DFT results

When Hg2GeSe4 in I-4 (+1% biaxial strain in the (100) plane) is calculated with r2SCAN meta-GGA, the calculated band gap is 0.78 eV. When unstrained Hg2GeSe4 (I-4) is measured, the band gap is 1.17 eV (powder, UV-vis diffuse reflectance).
We ran DFT (PBEsol) on SiO₂ in C2, No. 5 and found that its wavenumber of the lowest-lying optical phonon at the Brillouin zone centre (negative if imaginary) is 48.50 cm⁻¹, its average electronic part of the relative permittivity is 2.051 and its direction-averaged n(0) is 1.432. In experiments on SiO2 (amorphous), the electronic permittivity is 2.25. In experiments on SiO2 (quartz, P3121), the refractive index is 1.544 (optical frequencies).